r²SCAN+D3(BJ) predicts that Ga$_{4}$Al$_{2}$As$_{3}$P$_{3}$ [P3m1] has a V/N of 21.4 Å3/atom.
DFT (PBEsol) gives Ca$_{3}$Ga$_{4}$Si$_{2}$ [C2/m] (-1% strain applied along the [100] axis) a V/N of 21.2 Å3/atom.
rev-vdW-DF2 predicts that ZnAs$_{2}$F$_{12}$ [P$\bar{1}$] (under 3 GPa pressure) has a V/N of 11.5 Å3/atom.
DFT (r2SCAN) gives LaYO2Te [I4mm] (-0.8% biaxial strain in the (001) plane) a V/N of 20.6 Å3/atom.
DFT (r2SCAN) gives Ba$_{2}$LuRuO$_{6}$ [P4/mmm] a V/N of 14.5 Å3/atom. Experiment gives Ba2LuRuO6 (Fm-3m) a volume of 14.15 Å³/atom (diffraction).
r²SCAN+rVV10 predicts that Al$_{2}$Ga$_{4}$SbPAs$_{4}$ [Cm] has a V/N of 23.1 Å3/atom.
TM gives CaPdP [P63/mmc] a V/N of 19.5 Å3/atom.
N12 predicts that Y$_{3}$Co [Cmcm] has a V/N of 25.3 Å3/atom.
MS2 predicts that Ca2CdH6 [I4/mmm] has a V/N of 11.4 Å3/atom.
PET-MAD-S 1.6 (machine-learned potential) gives Sc$_{3}$Ga$_{2}$Al$_{3}$P$_{8}$ [Cmm2] ((001)-plane biaxial strain: -0.8%) a V/N of 22.4 Å3/atom.
MACE-MPA-0 (machine-learned potential) gives Pb$_{2}$LaNbO$_{6}$ [C2/m] a V/N of 15.9 Å3/atom.
DFT (PBEsol) predicts that KAu$_{2}$P [I$\bar{4}$2d] ((001)-plane biaxial strain: -1.5%) has a V/N of 29.3 Å3/atom.
DFT (PBEsol) gives Li$_{2}$Ti$_{3}$VO$_{8}$ [P4$_{3}$32] (remark: not the ground state) a V/N of 10.2 Å3/atom.
PET-OMat-S (machine-learned potential) gives PtPdPb$_{4}$ [P4/mmm] a V/N of 26.6 Å3/atom.
PET-OMAD-S (machine-learned potential) predicts that Ba$_{4}$AgAuO$_{6}$ [Cmcm] (under 5 GPa pressure) has a V/N of 16.9 Å3/atom. Experimentally, Ba4AgAuO6 (Cmcm) at ambient pressure has a volume of 18.22 Å³/atom (diffraction).
AM05 predicts that PdTe$_{2}$ [P$\bar{3}$m1] has a V/N of 24.1 Å3/atom. Measurements on it find a volume of 23.90 Å³/atom (113 K, diffraction).
DFT (PBEsol) predicts that Mg4Ag2Au4InPb [P2/m] has a V/N of 18.6 Å3/atom.
hybrid DFT (HSE06) gives Pb$_{2}$Sn$_{2}$HgS$_{5}$ [Cm] ((001)-plane biaxial strain: +1.5%) a V/N of 26.5 Å3/atom.
DFT (PBEsol) gives In$_{7}$GaAs$_{4}$Bi$_{4}$ [Pm] (-0.5% strain applied along the [010] axis) a V/N of 32.0 Å3/atom.
PET-OMAD-S (machine-learned potential) predicts that TeSeO$_{4}$ [Ima2] ((100)-plane biaxial strain: -3%) has a V/N of 14.6 Å3/atom. When unstrained TeSeO4 (P1) is measured, the volume is 15.14 Å³/atom (diffraction).
GFN1-xTB (tight binding) predicts that SnGeSi [P$\bar{3}$m1] has a V/N of 25.9 Å3/atom.
DFT (PBEsol) predicts that Mn$_{3}$Pt [P$\bar{4}$m2] has a V/N of 12.6 Å3/atom. Experimentally, Mn3Pt (Pm-3m) has a volume of 14.08 Å³/atom (diffraction).
DFT (r2SCAN) gives zincblende BeSe [F$\bar{4}$3m] ((111)-plane biaxial strain: -1%) a V/N of 17.0 Å3/atom.
DFT (PBEsol) predicts that Rh$_{2}$Pt$_{4}$In$_{7}$Sn [Pm] (-1.6% strain applied along the [100] axis) has a V/N of 20.5 Å3/atom.